DFT results

sodium vanadium oxide (NaV2O4) (C2/c) | BEEF-vdW | mean atomic volume: 12 Å3/atom; vs lab value: volume = 11.58 Å³/atom (293 K, diffraction)
Mg2Pb intermetallic (Fm-3m) | vdW-DF-cx | bulk modulus B_0: 38 GPa; vs lab value: bulk modulus = 38.6 GPa (Voigt average from measured stiffnesses)
Nb3Se5Cl7 (P21/m) | B3LYP (remark: it relaxed far from the starting structure) | formation enthalpy: -1.2 eV/atom
half-Heusler HfNiSn (F-43m) | PBE | formation enthalpy: -0.6 eV/atom
barium magnesium fluoride (BaMgF4) (Cmc21) | HSE06+D3 | calculated band-gap energy: 9.4 eV; vs lab value: optical gap = 9.5 eV (absorption onset from transmission and excitation spectra)
Heusler Ru2MnGe | MACE-MPA-0 (a learned potential that was trained on PBE), at its own relaxed structure and not DFT's | mean atomic volume: 14 Å3/atom
ZrGeTe4 (Cmc21) | revPBE (remark: it relaxed far from the starting structure) | calculated minimum vertical gap between the valence and conduction bands: 0.77 eV
zinc-blende ZnS (F-43m) | revTPSS | formation enthalpy: -0.7 eV/atom; vs lab value: formation enthalpy = -205 kJ/mol (zincblende, 298 K)
KY(TeO3)2 (Pnma) | HSE06+D3 | unit-cell parameter a: 13.347 Å | length of lattice vector b: 5.991 Å | cell parameter along the c axis: 8.305 Å; vs lab value: a = 13.563, b = 5.991, c = 8.56 Å (298 K, diffraction, on the paper's own axes)
ThOSe (P4/nmm) | PBEsol | mean atomic volume: 19 Å3/atom; vs lab value: volume = 19.10 Å³/atom (diffraction)
rutile FeF2 | PBEsol | formation enthalpy: -1.9 eV/atom; vs lab value: formation enthalpy = -168 kcal/mol (rutile)
thallium tin sulfide (Tl2SnS3) (C2/m) | LAK | mean atomic volume: 30 Å3/atom; vs lab value: volume = 27.15 Å³/atom (diffraction)